DFT results

Q: What does DFT-LDA give for Ge2C3 (space group R3m)?
A: The atomic volume is 10.7 Å^3/atom.

Task: estimate the r2SCAN meta-GGA result for PbZn5S3Se3 (space group Cm).
Answer: atomic volume 23.3 Å^3/atom

Task: estimate the GGA-PBE result for Zn$_{3}$Se$_{2}$Te (space group P$\bar{3}$m1).
Answer: atomic volume 20.9 Å^3/atom

Task: estimate the PET-OMat-S+D3(BJ) (machine-learned potential) result for Be$_{2}$RbBO$_{3}$F$_{2}$ (space group R32) (-2.4% (0001) biaxial strain).
Answer: atomic volume 12.4 Å^3/atom
Measurements on unstrained Be2RbBO3F2 (R32) find a volume of 12.53 Å³/atom (293 K, diffraction).

Q: What does GGA-PBE give for NiSi (space group Pmmn) (+2.4% [010] uniaxial strain)?
A: The atomic volume is 11.8 Å^3/atom.
When unstrained NiSi (Pnma) is measured, the volume is 12.15 Å³/atom (diffraction).

Task: estimate the GGA-PBE result for TiZr$_{2}$HfO$_{8}$ (space group Pmm2).
Answer: atomic volume 11.2 Å^3/atom

Q: What does GGA-PBEsol give for wurtzite MnO (space group P6$_{3}$mc) (FM spin arrangement)?
A: The atomic volume is 13.3 Å^3/atom.
Experimentally, MnO (P63mc) has a volume of 13.26 Å³/atom (diffraction).

Task: estimate the PBE+U result for Cr$_{4}$Cu$_{3}$CaO$_{12}$ (space group Im$\bar{3}$).
Answer: atomic volume 10.0 Å^3/atom

Q: What does SevenNet-l3i5 (machine-learned potential) give for O'3-NiNaO$_{2}$ (space group C2/m) (-1.2% (001) biaxial strain)?
A: The atomic volume is 10.1 Å^3/atom.
Experimentally, unstrained NiNaO2 (C2/m) has a volume of 9.98 Å³/atom (diffraction).

Task: estimate the GGA-PBE result for TmMn₄B₄ (space group P4₂/n, no. 86).
Answer: atomic volume 10.6 Å^3/atom

Q: What does PET-OMAD-S+D3(BJ) (machine-learned potential) give for tetragonal BiOI (space group P4/nmm)?
A: The atomic volume is 22.5 Å^3/atom.
Experiment gives it a volume of 24.34 Å³/atom (295 K, diffraction).

Q: What does GGA-PBEsol give for Ba2SrTi3O9 (space group Cmmm) (+1.6% uniaxial strain along [100])?
A: The atomic volume is 12.5 Å^3/atom.

Task: estimate the r²SCAN+rVV10 result for Hf$_{2}$PbBaO$_{6}$ (space group P4/mmm).
Answer: atomic volume 14.2 Å^3/atom

Q: What does r2SCAN meta-GGA give for MoVTaO$_{8}$ (space group Cm) (under an applied pressure of 5 GPa)?
A: The atomic volume is 13.0 Å^3/atom.

Task: estimate the r2SCAN meta-GGA result for Ti$_{2}$CuYO$_{6}$ (space group Pmn2$_{1}$).
Answer: atomic volume 11.0 Å^3/atom

Q: What does GGA-PBEsol give for σ-Ta2Al (space group P42/mnm) (+1% uniaxial strain along [110])?
A: The atomic volume is 16.8 Å^3/atom.